## lanthanum copper oxide LaCuO₂ in C2/m, monoclinic
PBEsol results
remark: doubtful: it relaxed to a cell whose proportions differ from the given one's by over 8%
C44: 10.69 GPa
Hill-averaged Poisson ratio: 0.388
aggregate compressional wave velocity VP: 5.158 km s⁻¹
transverse elastic wave velocity in the polycrystal: 2.211 km s⁻¹
Debye temperature ΘD from the average sound velocity: 285.3 K

## KScTe2 in R-3m
PET-MAD-S 1.6 (machine-learned potential) results
C44: 27.65 GPa
Hill-averaged Poisson ratio: 0.118
aggregate compressional wave velocity VP: 3.586 km s⁻¹
transverse elastic wave velocity in the polycrystal: 2.360 km s⁻¹
Debye temperature ΘD from the average sound velocity: 241.2 K

## Li₂PdGa intermetallic in F4̄3m, cubic
PBEsol results
C44: 57.36 GPa
Hill-averaged Poisson ratio: 0.319

## tantalum vanadium nitride Ta₂VN₃ in P6̄, hexagonal
PBEsol results
C44: 179.8 GPa
direction-averaged Drude plasma frequency: 2.810 eV
Drude plasma frequency for light polarized in the basal plane: 2.806 eV
c-axis unscreened plasma energy: 2.816 eV
direction-averaged resistivity scaling figure of merit (ρ0λ): 30.96 10⁻¹⁶ Ω m²
ρλ figure of merit for basal-plane transport: 29.74 10⁻¹⁶ Ω m²

## hcp zirconium
PET-OMAD-S (machine-learned potential) results
C44: 25.13 GPa
Hill-averaged Poisson ratio: 0.352
aggregate compressional wave velocity VP: 4.319 km s⁻¹
transverse elastic wave velocity in the polycrystal: 2.064 km s⁻¹
Debye temperature ΘD from the average sound velocity: 244.9 K
lab value: C44 32 GPa (single crystal, ultrasonic), Poisson's ratio 0.355 (298 K), longitudinal speed of sound 4700 m/s, transverse speed of sound 2.25 km/s (polycrystal, 293 K), Debye temperature 289 K (0 K)

## Heusler LiNi₂Sn
PBEsol results
C44: 78.96 GPa
Hill-averaged Poisson ratio: 0.388

## GaBAs₂ in I4̄2d, tetragonal
SevenNet-0 (machine-learned potential) results
C44: 39.07 GPa
Hill-averaged Poisson ratio: 0.326
empirically predicted hardness HV: 4.799 GPa
aggregate compressional wave velocity VP: 4.836 km s⁻¹
transverse elastic wave velocity in the polycrystal: 2.455 km s⁻¹
Debye temperature ΘD from the average sound velocity: 311.8 K

## YCd intermetallic in Pm3̄m, cubic
PBEsol results
C44: 46.97 GPa
Hill-averaged Poisson ratio: 0.294
aggregate compressional wave velocity VP: 3.977 km s⁻¹
transverse elastic wave velocity in the polycrystal: 2.147 km s⁻¹
Debye temperature ΘD from the average sound velocity: 243.7 K

## AgCuSn₃ intermetallic in P3m1, trigonal
SevenNet-l3i5 (machine-learned potential) results
C44: 9.75 GPa
Hill-averaged Poisson ratio: 0.434
aggregate compressional wave velocity VP: 2.990 km s⁻¹
transverse elastic wave velocity in the polycrystal: 1.020 km s⁻¹
Debye temperature ΘD from the average sound velocity: 120.7 K

## Na (elemental sodium) in Im3̄m, cubic, at 2 gigapascals
LDA results
C44: 9.81 GPa
Hill-averaged Poisson ratio: 0.373
lab value: Na (bcc, Im-3m) at ambient pressure: C44 4.2 GPa, Poisson's ratio 0.315 (90 K)

## ZrSiC₂ in R3m, rhombohedral, under uniaxial strain of +2.25% in the [0001] direction
PBEsol results
C44: -22.07 GPa
total energy per atom referenced to zero strain: 6.329 meV/atom
uniaxial stress (tension positive): 6.941 GPa

## yttrium gallium nitride YGaN₂ in P3m1, trigonal
MACE-MPA-0 (machine-learned potential) results
C44: 41.43 GPa
Hill-averaged Poisson ratio: 0.337
aggregate compressional wave velocity VP: 5.324 km s⁻¹
transverse elastic wave velocity in the polycrystal: 2.643 km s⁻¹
Debye temperature ΘD from the average sound velocity: 355.4 K

## ScRu intermetallic in Pm3̄m, cubic, lattice parameters set to TiRu values
AM05 results
C44: 77.49 GPa
direction-averaged Drude plasma frequency: 8.188 eV
direction-averaged resistivity scaling figure of merit (ρ0λ): 5.966 10⁻¹⁶ Ω m²
Hill-averaged Poisson ratio: 0.344
aggregate compressional wave velocity VP: 6.535 km s⁻¹
transverse elastic wave velocity in the polycrystal: 3.189 km s⁻¹

## TiSi₂C₃ in I4̄m2, tetragonal
PET-OMat-S (machine-learned potential) results
C44: 43.30 GPa
Hill-averaged Poisson ratio: 0.330
aggregate compressional wave velocity VP: 9.054 km s⁻¹
transverse elastic wave velocity in the polycrystal: 4.558 km s⁻¹
Debye temperature ΘD from the average sound velocity: 675.4 K

## MgSnP in P4/nmm
MACE-MPA-0 (machine-learned potential) results
C44: 15.77 GPa
Hill-averaged Poisson ratio: 0.320
aggregate compressional wave velocity VP: 4.588 km s⁻¹
transverse elastic wave velocity in the polycrystal: 2.361 km s⁻¹
Debye temperature ΘD from the average sound velocity: 277.4 K

## α-GeTe in R3m, at 4.5 GPa
PET-OMAD-S (machine-learned potential) results
remark: doubtful
C44: 67.07 GPa
Hill-averaged Poisson ratio: 0.304
aggregate compressional wave velocity VP: 4.169 km s⁻¹
transverse elastic wave velocity in the polycrystal: 2.210 km s⁻¹
Debye temperature ΘD from the average sound velocity: 255.5 K
lab value: GeTe (R3m) at ambient pressure: Poisson's ratio 0.27 (resonant ultrasound spectroscopy at room temperature), transverse speed of sound 1.8 km/s (polycrystal, resonant ultrasound spectroscopy); GeTe (rhombohedral, R3m) at ambient pressure: longitudinal speed of sound 3.384 km/s (ceramic, 300 K, ultrasonic flaw detector); GeTe (trigonal, distorted NaCl, R3m) at ambient pressure: Debye temperature 205 K (calorimetric, three-dimensional Debye fit, 50 K to room temperature)

## SrAlSiH in P3m1
PET-OMAD-S (machine-learned potential) results
C44: 43.54 GPa
Hill-averaged Poisson ratio: 0.192
aggregate compressional wave velocity VP: 5.715 km s⁻¹
transverse elastic wave velocity in the polycrystal: 3.529 km s⁻¹
Debye temperature ΘD from the average sound velocity: 439.2 K

## hafnium zirconium tantalum nitride Hf₂ZrTaN₄ in I4̄m2, tetragonal
SevenNet-l3i5 (machine-learned potential) results
C44: 68.45 GPa
Hill-averaged Poisson ratio: 0.342
aggregate compressional wave velocity VP: 5.780 km s⁻¹
transverse elastic wave velocity in the polycrystal: 2.829 km s⁻¹
Debye temperature ΘD from the average sound velocity: 418.2 K

## GaBSb2 in P-4m2
PBEsol results
C44: 53.73 GPa
Hill-averaged Poisson ratio: 0.251
empirically predicted hardness HV: 6.487 GPa
aggregate compressional wave velocity VP: 4.685 km s⁻¹
transverse elastic wave velocity in the polycrystal: 2.701 km s⁻¹
Debye temperature ΘD from the average sound velocity: 314.7 K

## vanadium molybdenum carbide VMoC in I4̄m2, tetragonal
PET-MAD-S 1.6 (machine-learned potential) results
C44: 88.61 GPa
Hill-averaged Poisson ratio: 0.297
aggregate compressional wave velocity VP: 6.768 km s⁻¹
transverse elastic wave velocity in the polycrystal: 3.636 km s⁻¹
Debye temperature ΘD from the average sound velocity: 530.0 K

## delafossite copper indium oxide
BLYP results
C44: 17.86 GPa
Hill-averaged Poisson ratio: 0.356
aggregate compressional wave velocity VP: 5.100 km s⁻¹
transverse elastic wave velocity in the polycrystal: 2.414 km s⁻¹
Debye temperature ΘD from the average sound velocity: 327.5 K

## AgCuTi intermetallic in P3m1, trigonal
PET-OMat-S (machine-learned potential) results
C44: 41.53 GPa
Hill-averaged Poisson ratio: 0.359
aggregate compressional wave velocity VP: 4.361 km s⁻¹
transverse elastic wave velocity in the polycrystal: 2.043 km s⁻¹
Debye temperature ΘD from the average sound velocity: 273.7 K

## hexagonal tripotassium antimonide
PET-OMAD-S (machine-learned potential) results
C44: 4.50 GPa
Hill-averaged Poisson ratio: 0.277
aggregate compressional wave velocity VP: 2.966 km s⁻¹
transverse elastic wave velocity in the polycrystal: 1.647 km s⁻¹
Debye temperature ΘD from the average sound velocity: 157.6 K

## Cd₂SSe in P3m1, trigonal
PET-OMAD-S (machine-learned potential) results
C44: 13.51 GPa
Hill-averaged Poisson ratio: 0.372
aggregate compressional wave velocity VP: 3.777 km s⁻¹
transverse elastic wave velocity in the polycrystal: 1.705 km s⁻¹
Debye temperature ΘD from the average sound velocity: 192.3 K

## GaB2As2Sb in I-4m2
LDA results
C44: 88.68 GPa
Hill-averaged Poisson ratio: 0.210
empirically predicted hardness HV: 11.40 GPa
aggregate compressional wave velocity VP: 5.987 km s⁻¹
transverse elastic wave velocity in the polycrystal: 3.625 km s⁻¹
Debye temperature ΘD from the average sound velocity: 459.6 K

## wurtzite indium mononitride in P6₃mc, hexagonal, (0001) plane strained biaxially by -1.5%
PBEsol results
C44: 45.03 GPa
total energy per atom referenced to zero strain: 5.926 meV/atom
average in-plane stress (σxx + σyy)/2 (tensile > 0): -3.941 GPa
Hill-averaged Poisson ratio: 0.339
aggregate compressional wave velocity VP: 5.561 km s⁻¹
transverse elastic wave velocity in the polycrystal: 2.746 km s⁻¹
lab value: InN (P63mc): C44 55 GPa (film, grazing-incidence inelastic x-ray scattering)

## tin silicide SnSi₃ in P4̄m2, tetragonal, (001) plane strained biaxially by -0.75%
PBEsol results
C44: 55.28 GPa
total energy per atom referenced to zero strain: 1.109 meV/atom
average in-plane stress (σxx + σyy)/2 (tensile > 0): -0.935 GPa
Hill-averaged Poisson ratio: 0.257
aggregate compressional wave velocity VP: 6.171 km s⁻¹
transverse elastic wave velocity in the polycrystal: 3.528 km s⁻¹

## tetragonal yttrium(III) phosphate
PBEsol results
C44: 74.13 GPa
max. Γ phonon freq. (computed cell): 1031 1/cm
Hill-averaged Poisson ratio: 0.310
aggregate compressional wave velocity VP: 7.350 km s⁻¹
transverse elastic wave velocity in the polycrystal: 3.858 km s⁻¹
Debye temperature ΘD from the average sound velocity: 563.4 K

## magnesite (magnesium carbonate)
PET-OMAD-S (machine-learned potential) results
C44: 57.26 GPa
Hill-averaged Poisson ratio: 0.231
aggregate compressional wave velocity VP: 8.291 km s⁻¹
transverse elastic wave velocity in the polycrystal: 4.907 km s⁻¹
Debye temperature ΘD from the average sound velocity: 769.3 K
lab value: C44 54.8 GPa (magnesite, 298 K), Poisson's ratio 0.247 (magnesite), longitudinal speed of sound 8.2 km/s (magnesite), transverse speed of sound 4.751 km/s (calcite type, 298 K, Hill average of single-crystal stiffnesses, ultrasonic pulse), Debye temperature 746.8 K (single crystal, 298 K, from elastic constants, Hill average from single-crystal elastic constants, ultrasonic pulse)

## sodium thallium oxide NaTlO₂ in R3̄m, rhombohedral
PET-OMAD-S (machine-learned potential) results
C44: 31.02 GPa
Hill-averaged Poisson ratio: 0.285
aggregate compressional wave velocity VP: 4.036 km s⁻¹
transverse elastic wave velocity in the polycrystal: 2.213 km s⁻¹
Debye temperature ΘD from the average sound velocity: 308.3 K

## mercury zinc selenide HgZnSe₂ in P3m1, trigonal
Stillinger-Weber (force field) results
C44: 17.41 GPa
Hill-averaged Poisson ratio: 0.331
aggregate compressional wave velocity VP: 3.573 km s⁻¹
transverse elastic wave velocity in the polycrystal: 1.797 km s⁻¹
Debye temperature ΘD from the average sound velocity: 204.4 K

## SrFI in P4/nmm, tetragonal
PET-OMAD-S (machine-learned potential) results
C44: 10.83 GPa
Hill-averaged Poisson ratio: 0.229
aggregate compressional wave velocity VP: 2.869 km s⁻¹
transverse elastic wave velocity in the polycrystal: 1.702 km s⁻¹
Debye temperature ΘD from the average sound velocity: 188.8 K